First-principles data

[GGA-PBEsol] Ag2ZnSiS2TeSe (space group P1): polycrystalline longitudinal elastic wave velocity v_l = 4.040 km s⁻¹, polycrystalline shear wave velocity = 1.894 km s⁻¹, Debye temperature (elastic) = 223.9 K
[optB88-vdW] TiWNbC3 (space group P3m1): atomic volume = 10.7 Å3/atom
[LAK] PbMg4SeTe4 (space group I4/mmm), 2 GPa: calculated lowest direct bandgap = 1.214 eV
[r2SCAN+rVV10] Li2Bi2O2SSe (space group P4mm) (remark: doubtful): hole effective mass (harmonic mean over directions) = 0.778 m0
[CAM-B3LYP] Mg2STe (space group P3m1), (0001) biaxial strain, ε_∥ = +2.25%, ε_⊥ = 0 (remark: without LO-TO splitting): highest phonon wavenumber at q = 0 (without LO–TO splitting) = 331 cm^-1
[rSCAN] Mg2ZrN2 (space group P-3m1): calculated E_gap = 0.00 eV
[PET-OMat-S (machine-learned potential)] Ni3AgAu2In6 (space group R-3): polycrystalline shear wave velocity = 1.553 km s⁻¹, Debye temperature (elastic) = 190.2 K
[BEEF-vdW] In4AsSb3 (space group P3m1): electronic DOS in a window of about ±0.2 eV centered on the Fermi energy = 0.053 states/eV per atom
[r²SCAN] CaLiAs (space group I4/mmm): density = 3.087 g/cm^3, mean distance to the closest neighbouring atom = 2.879 angstrom, unit-cell edge length a = 4.141 angstrom, lattice parameter c = 15.30 angstrom, ⟨d_NN⟩ (As site, 9-fold coordination) = 2.936 angstrom
[PET-OMat-S (machine-learned potential)] Nd2Ni2GeSi (space group P-6m2): atomic volume = 20.0 Å3/atom
[GAM] CsOsF6 (space group R-3): magnetic moment per atom = 0.38 Bohr magnetons per atom
[PET-OMat-S (machine-learned potential)] Nb2W2VC5 (space group P3m1): elastic stiffness coefficient c44 = 115.0 GPa, Poisson's ratio from the Hill-averaged bulk and shear moduli = 0.282, polycrystalline longitudinal elastic wave velocity v_l = 7.160 km s⁻¹, polycrystalline shear wave velocity = 3.947 km s⁻¹, Debye temperature (elastic) = 593.1 K
[HSE] Ba4Pb3O10 (space group I4/mmm): calculated E_gap = 0.46 eV
[RS-DDH] GaAl3N4 (space group R3m), +1% biaxial strain in the (0001) plane: calculated E_gap = 4.76 eV; vs observed: Al0.75Ga0.25N (alloy, wurtzite, P63mc): band gap 5.25 eV (film, 300 K, deep-UV photoluminescence)
[HSE] Y6InSnC2 (space group Fm-3m) (remark: without LO-TO splitting): highest phonon wavenumber at q = 0 (without LO–TO splitting) = 492 cm^-1
[r²SCAN] W5Nb3 (space group P-4m2): formation energy per atom = 0.17 eV/atom